Crystal; Space group; System; Method; Remark; Atomic volume [Å3/atom]; lab value
N₄Nb₃Zr; Pm3̄m; -; PET-MAD-S 1.6 (machine-learned potential); -; 11.1; -
MoNbS₆W; P3m1; -; r2SCAN+rVV10; -; 18.4; -
La₂O₂Sb; I4/mmm; -; BEEF-vdW; -; 23.5; -
Al₈Au₂PdY₄Zn; Cm; -1.5% uniaxial strain along [001]; DFT (r2SCAN); -; 18.9; -
NbO₂; Fmm2; -; r2SCAN+D3(BJ); -; 12.5; NbO2 (I41/a): volume = 11.59 Å³/atom (diffraction)
Co₂MnPt; Pmmm; -; DFT (r2SCAN); "not the ground state; doubtful: it relaxed to a cell whose proportions differ from the given one's by over 8%"; 13.1; -
CH₆F₆N₃As; R3̄m; -; PET-OMat-S+D3(BJ) (machine-learned potential); -; 9.9; -
AlIn₂Mn₅; I4/mmm; -; MACE-MPA-0 (machine-learned potential); doubtful: it relaxed to a cell whose proportions differ from the given one's by over 8%; 15.0; -